Simulation summary

r2SCAN meta-GGA gives Be2B2O5 (C2/c, no. 15) a shear modulus μ of 36 GPa and a Young modulus of 94 GPa.
r2SCAN meta-GGA predicts that Be16Co6V (Fd-3m, no. 227) (nonmagnetic calculation) has a shear modulus μ of 58.9 GPa and a Young modulus of 157 GPa.
r2SCAN meta-GGA predicts that SrAgGe (R32) has a shear modulus μ of 31 GPa and a Young modulus of 77 GPa.
r2SCAN meta-GGA gives BiLu2O2 (I4/mmm, no. 139) a shear modulus μ of 38 GPa and a Young modulus of 98 GPa.
r²SCAN+rVV10 gives Au2TlRbBr6 (P2_1/m, no. 11) a shear modulus μ of 6 GPa and a Young modulus of 17 GPa.
r2SCAN meta-GGA predicts that AlMg2BiO6 (R3, no. 146) has a shear modulus μ of 92.5 GPa and a Young modulus of 233 GPa.
DFT (PBE) predicts that C38-type manganese aluminum germanide has a shear modulus μ of 64 GPa and a Young modulus of 164 GPa.
r2SCAN meta-GGA gives Mn2Ti (P6_3/mmc, no. 194) (nonmagnetic calculation) a shear modulus μ of 53 GPa and a Young modulus of 148 GPa. In experiments on Mn2Ti (P63/mmc), the Young's modulus is 217 GPa (micro-indentation at room temperature).
r2SCAN meta-GGA predicts that TiZrS2 (P-6m2, no. 187) has a shear modulus μ of 97 GPa and a Young modulus of 237 GPa.
r²SCAN+U predicts that PaFeO4 (I4_1md, no. 109) has a shear modulus μ of 55 GPa and a Young modulus of 147 GPa.
DFT (PBE) predicts that TaTiSb (I4/mmm, no. 139) has a shear modulus μ of 36 GPa and a Young modulus of 99 GPa.
r2SCAN meta-GGA predicts that VNaTeO6 (P3, no. 143) has a shear modulus μ of 32 GPa and a Young modulus of 82 GPa.
r2SCAN meta-GGA predicts that HgGdNaO3 (P2_1/m, no. 11) has a shear modulus μ of 22 GPa and a Young modulus of 58 GPa.
r2SCAN meta-GGA gives Sc3LiC4 (Immm, no. 71) a shear modulus μ of 103.4 GPa and a Young modulus of 248 GPa.
r2SCAN meta-GGA gives OsAgO3 (R-3c, no. 167) a shear modulus μ of 81 GPa and a Young modulus of 217 GPa.
r2SCAN meta-GGA predicts that TaNiAs (Pnma) has a shear modulus μ of 74 GPa and a Young modulus of 199 GPa.
r2SCAN meta-GGA predicts that V7Ta5B8 (Amm2, no. 38) has a shear modulus μ of 204 GPa and a Young modulus of 489 GPa.
r2SCAN meta-GGA gives NiLuSi3 (Cmmm, no. 65) a shear modulus μ of 93 GPa and a Young modulus of 226 GPa.
r2SCAN meta-GGA predicts that CdTi (P4/mmm, no. 123) has a shear modulus μ of 48 GPa and a Young modulus of 124 GPa.
r2SCAN meta-GGA predicts that EuRh2 (Fd-3m) has a shear modulus μ of 48 GPa and a Young modulus of 128 GPa.
r2SCAN meta-GGA gives Cd5Mg3B4 (P-6m2, no. 187) a shear modulus μ of 40 GPa and a Young modulus of 105 GPa.
DFT (PBE) gives FeSbS (Fdd2, no. 43) (nonmagnetic calculation) a shear modulus μ of 93 GPa and a Young modulus of 222 GPa.
r2SCAN meta-GGA gives Ru2Re2LaSi2 (Cmmm, no. 65) (nonmagnetic calculation) a shear modulus μ of 131 GPa and a Young modulus of 317 GPa.
r2SCAN meta-GGA gives CsP2N3F2 (P31m, no. 157) a shear modulus μ of 32 GPa and a Young modulus of 74 GPa.